Simulation summary

HSE06@PBE predicts that ZnSiO3 [C2/m, no. 12] (-2.4% isotropic strain within the (010) plane) has a calculated band gap of 4.8 eV.
GW (G0W0@PBE) predicts that GaAl3N4 [P3m1] (+0.8% uniaxial strain along [0001]) has a calculated band gap of 4.7 eV. When Al0.75Ga0.25N (alloy, wurtzite, P63mc) is measured, the band gap is 5.25 eV (film, 300 K, deep-UV photoluminescence).
GGA-PBEsol gives RuO2 [P42/mnm] (+1% biaxial strain in the (001) plane) a calculated band gap of 0.0 eV. As measured, unstrained RuO2 (rutile, P42/mnm) has a band gap of 0 eV (metallic, no gap).
GW (G0W0@PBE) gives Ga2Al2PAs3 [P-4m2, no. 115] (+0.5% isotropic strain within the (001) plane) a calculated band gap of 1.7 eV.